Simulation summary

With PET-MAD-S 1.6 (machine-learned potential), we obtain for Li₂HfWS₆ in R3, No. 146 a volume of 19.3 Å³ per atom.
Calculations on InAlPAs in P3m1, No. 156 ((0001) biaxial strain, ε = +0.5%) with SevenNet-0+D3(BJ) (machine-learned potential) yield a volume of 24.2 Å³ per atom.
With rev-vdW-DF2, we obtain for ScGe₂SbTe₅ in P3m1, No. 156 ((0001) biaxial strain, ε = +1.5%) a volume of 29.7 Å³ per atom.
With MACE-MPA-0 (machine-learned potential), we obtain for VBC in P-6m2, No. 187 a volume of 7.4 Å³ per atom.
With PET-OMat-S (machine-learned potential), we obtain for Ti₂TaCo₃ in Cm, No. 8 (uniaxially strained by -0.8% along [001]) a volume of 13.7 Å³ per atom.
With PBE+D3(BJ), we obtain for WTiS₃Te in P3m1, No. 156 a volume of 19.5 Å³ per atom.
Calculations on triiron tetraselenide in C2/m, No. 12 ((010) biaxial strain, ε = -1.6%) with GGA-PBEsol yield a volume of 15.1 Å³ per atom. In the lab, unstrained Fe3Se4 (C2/m) shows a volume of 17.70 Å³/atom (diffraction).
With SevenNet-l3i5 (machine-learned potential), we obtain for BiTiO3 in Pm-3m (at 8 GPa) a volume of 11.8 Å³ per atom.
Calculations on Sr₂ZrTiO₆ in I4/m, No. 87 (uniaxially strained by -0.5% along [001]) with PET-MAD-S 1.6 (machine-learned potential) yield a volume of 12.9 Å³ per atom.
With GGA-PBEsol, we obtain for Ca₂SiN₂Cl₂ in C2/m, No. 12 (external pressure of 2 GPa) a volume of 18.5 Å³ per atom.
Calculations on ZnIn in C2/m, No. 12 with GGA-PBE yield a volume of 21.6 Å³ per atom.
With GGA-PBEsol, we obtain for LaScSi₂O₇ in C2, No. 5 a volume of 12.7 Å³ per atom.
Calculations on InAlBi₂ in P-4m2, No. 115 ((001) biaxial strain, ε = +1.6%) with PET-MAD-S 1.6 (machine-learned potential) yield a volume of 35.7 Å³ per atom.
Calculations on W₃ReSe₈ in P-6m2, No. 187 (uniaxially strained by -1.6% along [11-20]) with PBE+D3(BJ) yield a volume of 19.5 Å³ per atom.
With GGA-PBEsol, we obtain for Hf₆VSiC₄ in P-6m2, No. 187 a volume of 14.5 Å³ per atom.
With AM05, we obtain for SrZnAl₂As in P3m1, No. 156 a volume of 22.8 Å³ per atom.
Calculations on In₃PAs₂ in C2, No. 5 (C2-type order, 56% pairs of dissimilar atoms) with LDA (remark: doubtful: the cell may not be fully relaxed) yield a volume of 26.6 Å³ per atom.
Calculations on HfCl3 in P63/mcm (at 2 GPa) with r²SCAN+D3(BJ) yield a volume of 23.3 Å³ per atom.
Calculations on niobium iron antimonide in F-43m, No. 216 (uniaxially strained by +3% along [001]) with GGA-PBEsol yield a volume of 17.3 Å³ per atom.
With LDA, we obtain for 3R-molybdenum disulphide in R3m, No. 160 a volume of 16.8 Å³ per atom. In the lab, MoS2 (R3m) shows a volume of 17.61 Å³/atom (diffraction).
With GGA-PBE, we obtain for BaSrZr2S6 in P-6m2 (at 8 GPa) a volume of 22.1 Å³ per atom.
With GGA-PBEsol, we obtain for CoNiSi₄ in P4/mmm, No. 123 a volume of 12.7 Å³ per atom.
With GGA-PBEsol, we obtain for NaKNiF₄ in I4mm, No. 107 ((001) biaxial strain, ε = -1.2%) a volume of 13.6 Å³ per atom.
Calculations on CuIn₅Se₈ in F-43m, No. 216 with r²SCAN yield a volume of 25.5 Å³ per atom.
With GGA-PBE, we obtain for CaCuP in P63/mmc a volume of 18.7 Å³ per atom.
With LDA, we obtain for GeBiGaS4 in I-4m2 a volume of 20.6 Å³ per atom.
With GFN1-xTB (tight binding), we obtain for Ga₄N₃P in P3m1, No. 156 a volume of 15.5 Å³ per atom.
Calculations on Ag₃CuNi₂Sn₂ in Pm, No. 6 ((001) biaxial strain, ε = +1%) with GGA-PBEsol yield a volume of 15.6 Å³ per atom.
With GGA-PBE, we obtain for NaBiSn2O6 in C2/m a volume of 17.1 Å³ per atom.
With GGA-PBEsol, we obtain for zinc-blende gallium bismuthide in F-43m, No. 216 a volume of 31.7 Å³ per atom.
Calculations on ZrNb₃N₄ in R-3m, No. 166 (external pressure of 2 GPa) with PET-MAD-S 1.6 (machine-learned potential) yield a volume of 11.0 Å³ per atom.
With GGA-PBEsol, we obtain for Na₅Cd₂As₃ in I4/mmm, No. 139 a volume of 23.3 Å³ per atom.